{"compound": "Cs2PbSnBi2", "space_group": "P212121", "method": "HSE06 hybrid DFT", "calculated minimum vertical gap between the valence and conduction bands [eV]": 1.63, "calculated band-gap energy (incl. SOC) [eV]": 1.34}
{"compound": "BaNd2MnSeS4", "space_group": "Pnma", "method": "HSE06 hybrid DFT", "remark": "4f levels left out", "calculated minimum vertical gap between the valence and conduction bands [eV]": 2.01}
{"compound": "TiTaVO₆", "space_group": "I4₁md, No. 109", "method": "r2SCAN+U", "calculated minimum vertical gap between the valence and conduction bands [eV]": 1.10}
{"compound": "scheelite-type SrMoO4", "space_group": "I41/a", "method": "HSE06 hybrid DFT", "calculated minimum vertical gap between the valence and conduction bands [eV]": 5.25}
{"compound": "GeSe₃", "space_group": "Pbcm, No. 57", "experimental value": "GeSe3 (amorphous): optical gap = 2.09 eV (film, PECVD, as-deposited, contains hydrogen, Tauc plot); GeSe3 (amorphous): density = 4.355 g/cm³ (293 K)", "method": "HSE06+D3", "calculated minimum vertical gap between the valence and conduction bands [eV]": 1.43, "calculated band-gap energy (incl. SOC) [eV]": 1.36, "density ρ [g/cc]": 4.82, "E_hull (compound itself excluded from the hull) [meV/atom]": 101}
{"compound": "CaTiTa₃V₂Co₂Ru₄Sb₇", "space_group": "R3m, No. 160", "method": "HSE06 hybrid DFT", "calculated minimum vertical gap between the valence and conduction bands [eV]": 1.14}
{"compound": "LaOI (lanthanum oxide iodide)", "space_group": "P4/nmm, No. 129", "experimental value": "optical gap = 4.82 eV (powder, diffuse reflectance edge)", "method": "HSE06 hybrid DFT", "calculated minimum vertical gap between the valence and conduction bands [eV]": 4.59, "calculated band-gap energy (incl. SOC) [eV]": 4.24}
{"compound": "InAsS₃", "space_group": "Pnma, No. 62", "method": "HSE06 hybrid DFT", "calculated minimum vertical gap between the valence and conduction bands [eV]": 1.74}